First-principles data

[HISS] orthorhombic CaAg3Ga2 (space group Cmmm): softest optical mode frequency at q = 0 (negative if unstable) = 54.39 cm^-1
[r2SCAN] rhombohedral SnB (space group R3m): mass per unit volume = 6.358 g/cc, avg. NN distance rNN = 2.164 Å, cell length a = 3.190 Å, lattice parameter c = 23.03 Å, mean first-shell distance at the Sn site = 2.598 Å
[PET-OMat-S (machine-learned potential)] hexagonal TaNiP (space group P-6m2): bulk modulus K = 236 GPa
[PET-OMAD-S (machine-learned potential)] marcasite FeS2 (space group Pnnm), at 8 GPa (remark: without LO-TO splitting): ω_max(Γ) = 485 cm^-1 [measured: FeS2 (Pnnm) at ambient pressure: highest zone-centre phonon = 455 cm⁻¹ (Raman scattering)]
[HSE06] tetragonal ScTiAg4Al2 (space group P4/mmm): ΔEf = -0.2 eV/atom
[SCAN] K2LiBi (space group Cmcm): ΔEf = -0.5 eV/atom
[PBEsol+DMFT] orthorhombic V6CuAg3 (space group Amm2): largest persistent d-electron local moment in the paramagnet = 0.317 μB, largest instantaneous d-electron local moment = 1.993 μB, quasiparticle mass renormalization = 1.298
[r2SCAN] tetragonal Rb2GeF2Cl4 (space group I4/mmm): me* = 0.71 m₀
[r2SCAN] chalcopyrite-type ZnSiP2, uniaxial strain ε = -0.8% along [100]: total energy per atom referenced to zero strain = 0.426 meV per atom, longitudinal stress in uniaxial tension (+) or compression (−) = -0.869 GPa
[MACE-MPA-0 (machine-learned potential)] PbGeTe4 (space group I422) (remark: without LO-TO splitting): ω_max(Γ) = 143 cm^-1
[HSE06+D3(BJ)] trigonal Hf2TiSe4Te2 (space group P3m1) (remark: doubtful: it includes the strain energy of another functional's geometry): ΔEf = -1.3 eV/atom
[SevenNet-l3i5 (machine-learned potential)] hexagonal CdS (space group P6_3mc), P = 1.5 GPa: mean atomic volume = 26 Å3/atom [measured: CdS (F-43m) at ambient pressure: volume = 24.81 Å³/atom (diffraction)]
[r2SCAN] rhombohedral MgCd3SSe3 (space group R3m): hole eff. mass (directional harmonic avg.) = 0.368 m₀
[DSH] tetragonal Li3AsO4 (space group I-42m): theoretical energy band gap = 9.0 eV
[r2SCAN] tetragonal ordered TiCd0.75Hg0.25 (space group I4/mmm): N(E) within ~0.2 eV of EF = 0.601 states/eV per atom, degree of spin polarisation around EF = 31.01 %, largest local spin magnetic moment μ_spin = 1.080 μB
[BLYP] monoclinic RuGe2 (space group C2/m), uniaxial strain ε = +1% along [100]: N(E) within ~0.2 eV of EF = 0.321 states/eV per atom, total energy per atom referenced to zero strain = 0.835 meV per atom, longitudinal stress in uniaxial tension (+) or compression (−) = 1.785 GPa
[r2SCAN+rVV10] trigonal BaPdPO6 (space group P312): mean atomic volume = 13 Å3/atom
[PBEsol] monoclinic CsRb3HFBr2 (space group Pm): Voigt–Reuss–Hill shear modulus = 5.50 GPa, VRH-averaged elastic modulus E = 14.22 GPa, maximum phonon frequency at Γ (simulation cell) = 530.5 cm^-1, mixing energy relative to Rb4HFBr2 and Cs4HFBr2 in the P2/m structure = 1.807 meV per atom, Poisson's ratio (Hill) = 0.292, longitudinal sound speed in the polycrystalline material = 2.277 km s⁻¹
[PBEsol] tetragonal GdNbO4 (space group I4_1/amd), same cell size and shape as GdVO4: avg. NN distance rNN = 1.885 Å, mean distance between the niobium site and the 4 closest atoms = 1.815 Å
[AM05] MgCuCd2Se4 (space group I-42m) (remark: doubtful: it includes the strain energy of another functional's geometry): ΔEf = -0.5 eV/atom
[PBEsol] cubic MgNbCuNi (space group F-43m): ΔEf = 0.0 eV/atom
[optB88-vdW] Sn2SSeTe2 (space group R3m): N(E) within ~0.2 eV of EF = 0.697 states/eV per atom
[PBEsol] hexagonal CsZnSb (space group P-6m2): me* = 0.05 m₀
[MACE-MPA-0 (machine-learned potential)] monoclinic In6P3SbAs2 (space group Cm) (remark: without LO-TO splitting): ω_max(Γ) = 303 cm^-1